Simulation summary

Formula	Symmetry	Theory	Result	experiment
C7H5NdO7S	P-1	r2SCAN+rVV10	mean Bader basin volume (Nd) 16.2 Å³; mean Bader basin volume (H) 4.6 Å³; mean Bader basin volume (C) 9.7 Å³; mean Bader basin volume (O) 15.8 Å³; mean Bader basin volume (S) 5.2 Å³	-
AgSb2	P-3m1	r2SCAN+rVV10	electrons per atom (filled shells, Ag 4d) 9.8; band centre from the Fermi level (filled shells, Ag 4d) -5.04 eV; electrons per atom (filled shells, Sb 5s) 1.8; band centre from the Fermi level (filled shells, Sb 5s) -9.27 eV; electrons per atom (filled shells, Sb 5p) 3.3; band centre from the Fermi level (filled shells, Sb 5p) -3.19 eV	-
Y2NiRhO6	P21/c	r2SCAN+U	nearest neighbours (Rh–O) 1.98 Å; nearest neighbours (Ni–O) 2.03 Å; nearest neighbours (Y–O) 2.24 Å	-
YbTaO4	C2/c	r²SCAN	magnetisation 0.16 T	YbTaO4 (M' monoclinic, P2/c): saturation moment per atom = 0.249 μB (powder, isothermal magnetization up to 14 T)